First-principles data

| Crystal | Symmetry | Case | Method | Remark | Calculated band-gap energy [eV] | expt. |
|---|---|---|---|---|---|---|
| protactinium tetrachloride | I41/amd | - | DFT (PBEsol) | doubtful | 0.00 | - |
| tetragonal bismuth oxybromide | P4/nmm | two-dimensional (2D) nanosheet, 3 layers thick | PBEsol+D3(BJ) | - | 2.19 | bulk BiOBr (P4/nmm): band gap = 2.87 eV |
| arsenopyrite-type rhodium diphosphide(100) surface | P21/c | film thickness 10.6 Å | HISS | - | 0.40 | bulk RhP2 (P21/c): optical gap = 1.0 eV (300 K, direct, approximate) |
| RbCrSe2(11-20) surface | R-3m | film thickness 5.7 Å | DFT (PBEsol) | - | 0.00 | - |
| ordered W0.4Mo0.6S2 | Cm | - | N12 | - | 0.97 | W0.4Mo0.6S2 (alloy, P63/mmc): optical gap = 1.83 eV (film, 5.2 nm, A exciton peak in optical transmission) |
| wurtzite copper hydride | - | - | rSCAN | - | 0.79 | - |
| PdAl4Si | I41/amd | - | hybrid DFT (HSE06) | - | 0.00 | - |
| γ′-Ni3Al | Pm-3m | (311) surface, 4.2 Å film | HSEsol | - | 0.00 | bulk Ni3Al (Cu3Au type, Pm-3m): band gap = 0 eV (a metal, no gap) |
| CoFe | Cmme | - | DFT (PBEsol) | - | 0.00 | CoFe (phase not stated): band gap = 0 eV (metallic, no gap) |
| Au2InSn | - | thin (11-20)-oriented layer, around 8 Å in thickness, indices relative to the ordered structure's axes, outermost In exchanged for Al | hybrid DFT (HSE06) | - | 0.00 | - |
| CsRbPb2Bi2 | Imm2 | (010) surface, 10.5 Å film | N12 | - | 0.36 | - |
| Pd6Au2Ag(100) surface | C2/m | film thickness 8.4 Å | HSE12s | - | 0.00 | - |